Computed values

| formula | space group | method | result | experiment |
|---|---|---|---|---|
| Na2MgSiO4 | Pc | hybrid DFT (HSE06) | mean atomic volume 12.7 Å3/atom | volume = 12.65 Å³/atom (diffraction) |
| LiCuHgHfO4 | P2/m | hybrid DFT (HSE06) | magnetic moment 0.00 μ_B/atom | - |
| orthorhombic Mo2BeO4 | Pnma, No. 62 | r2SCAN+U | shear modulus of elasticity 82 GPa; E 215 GPa | - |
| orthorhombic Co2MnSi3 | Cmmm, No. 65 | DFT (r2SCAN) | shear modulus of elasticity 96 GPa; E 254 GPa | - |